Simulation summary

| compound | space group | system | theory | remark | result | experiment |
|---|---|---|---|---|---|---|
| sphalerite (zinc sulfide) | - | uniaxial strain ∥ [111]: -1.5% | DFT-PBE | - | volume 20.0 Å3/atom | unstrained ZnS (F-43m): volume 19.09 Å³/atom (diffraction) |
| PtRhCu$_{2}$ | I4/mmm | - | DFT-PBEsol | - | Debye temperature from elastic wave velocities 313.4 K | - |
| α-nickel(II) sulfide | - | - | DFT-PBEsol | - | ρλ perpendicular to the c-axis 14.69 10⁻¹⁶ Ω m²; ρλ along the c-axis 6.733 10⁻¹⁶ Ω m² | - |
| 2H-tin disulfide | - | - | DFT-HSE06 | - | calculated smallest direct gap 2.682 eV | smallest direct gap 2.88 eV (CdI2 type (C6), direct transition, optical absorption) |
| B2NAs | P-4m2 | -1% biaxial strain in the (001) plane | r²SCAN+rVV10 | - | volume 9.4 Å3/atom | - |
| GeO2 | I41/amd | - | PET-OMAD-S (machine-learned potential) | without LO-TO splitting | ω$_{max}$(Γ) 790 cm⁻¹ | GeO2 (rutile, P42/mnm): highest zone-centre phonon 870 cm⁻¹ (single crystal, B2g, Raman) |
| hexagonal molybdenum phosphide | - | - | MACE-MPA-0 (machine-learned potential) | - | volume 14.2 Å3/atom | volume 14.35 Å³/atom (diffraction) |
| zinc-blende ZnSe | F-43m | at 0.5 GPa | DFT-PBEsol | - | volume 22.1 Å3/atom | ZnSe (F-43m) at ambient pressure: volume 22.55 Å³/atom (diffraction) |